Calculated properties

Crystal	Symmetry	System	Functional	Volume per atom [A^3/atom]	expt.
InGaSe2	R3m	-	PBEsol	22	-
YP5	P21/m	ε_[010] = +1.6%, uniaxial	r2SCAN+D3(BJ)-ATM	20	-
Nb7Au	P4/mmm	16 GPa	HSE06	16	-
Ga4N2PAs	I-42m	-	PET-OMAD-S (machine-learned potential)	16	-
GaSBr	C2/m	-	BEEF-vdW	31	-
K2SnSeTe	P21/m	-	r²SCAN	39	-
Mg4STe3	Amm2	-	PET-OMat-S (machine-learned potential)	31	-
BaSrCu2Cr2As4	C222	-	r²SCAN	21	-
Li2PbSnS2Se2	C2	-	PBEsol	23	-
MgZn3TeSe3	Pm	-	PET-MAD-S 1.6 (machine-learned potential)	25	-
HgZn3S3Se	R3m	-	Stillinger-Weber (force field)	22	-
GaAl3B2Sb6	P3m1	-	r2SCAN+D3(BJ)	25	-
PtAlGe	F-43m	-	PET-OMAD-S (machine-learned potential)	17	-
Ti6GaSi	Pm-3	-	LDA	15	-
Ca2Co2BSi	Immm	-	HISS	17	-
LiAg2SbS4	I-4	ε_[110] = -1%, uniaxial	r²SCAN	23	-
BaZnGa3	I4mm	-	PET-OMat-S (machine-learned potential)	23	-
MgPt2Al	P4/mmm	-	PBEsol	15	-
MgAlInS4	P222	-	TM	23	-
In5AlP4As2	P3m1	-	r²SCAN	26	-
CdAlAsO	Pca21	-	r²SCAN	19	-
Al	P6/mmm	-	MACE-MPA-0 (machine-learned potential)	17	Al (Fm-3m): volume = 16.60 Å³/atom (diffraction)
Sr2CaInN3	P4/mmm	-	BEEF-vdW	20	-
Li4CaN2	R-3m	-	r²SCAN	12	-